DFT results

Task: estimate the DFT-r2SCAN result for USn (R-3m) (+1.6% uniaxial strain along [0001]) (remark: doubtful; without LO-TO splitting).
Answer: highest zone-center phonon frequency 138 cm-1

Task: estimate the PET-MAD-S 1.6 (machine-learned potential) result for Al2GaIn3Sb5P (Cm).
Answer: elastic Debye temperature 238.1 K

Task: estimate the DFT-PBEsol result for Al2PtCo2IrMn2 (P-4m2).
Answer: formation energy -0.5 eV/atom

Q: What does DFT-PBEsol give for Ni2La2O5 (C2/c) (P = 4 GPa) (remark: doubtful)?
A: The volume is 12 Å³/atom.

Q: What does SevenNet-0 (machine-learned potential) give for Yb2H3Br (P-3m1)?
A: The bulk modulus is 38 GPa.

Q: What does HISS+SOC give for CdTaNO2 (P4mm) (remark: doubtful)?
A: The hole mass (harmonic mean over directions) is 1.212 m_e.

Q: What does HISS give for Lu2ZnNi2 (Immm) (-3% uniaxial strain along [100])?
A: The density of states within about 0.2 eV of the Fermi level is 0.455 states/eV per atom, the energy relative to the unstrained cell is 4.876 meV/atom and the uniaxial stress, positive in tension is -3.095 GPa.

Q: What does r²SCAN+rVV10 give for MoTa2S4Se2 (P-6m2)?
A: The reflectance at 589 nm is 30.46 %, the refractive index at 589 nm is 3.391, the extinction coefficient at 589 nm is 0.475, the refractive index at 193 nm is 1.969 and the extinction coefficient at 193 nm is 1.994.

Q: What does DFT-PBEsol give for Ga4Ag2YCa (Amm2) (uniaxial strain ∥ [100]: -4.5%)?
A: The volume is 19 Å³/atom.

Q: What does r²SCAN+rVV10 give for 2H-MoTe2 (P63/mmc)?
A: The volume is 26 Å³/atom.
In experiments on it, the volume is 24.96 Å³/atom (diffraction).

Task: estimate the r²SCAN0 result for Hg2Cd3Se5 (Imm2).
Answer: computed smallest direct gap 1.541 eV

Task: estimate the DFT-r2SCAN result for Sr2Au4AgSn3 (P-4m2) (+1% biaxial strain in the (001) plane).
Answer: density of states within about 0.2 eV of the Fermi level 0.333 states/eV per atom, energy relative to the unstrained cell 1.042 meV/atom and mean in-plane stress, positive in tension 0.677 GPa

Task: estimate the SevenNet-0 (machine-learned potential) result for SnLu4SiS2 (I-4m2).
Answer: bulk modulus 84 GPa

Q: What does DFT-PBEsol give for Pd4CoFe3 (P4/mmm)?
A: The volume is 13 Å³/atom.

Task: estimate the MEAM (force field) result for CuPt5 (Amm2).
Answer: bulk modulus 253 GPa

Q: What does DFT-HSE06 give for Al2AuCuSe4 (I-4) (P = 1 GPa)?
A: The computed band gap is 1.8 eV.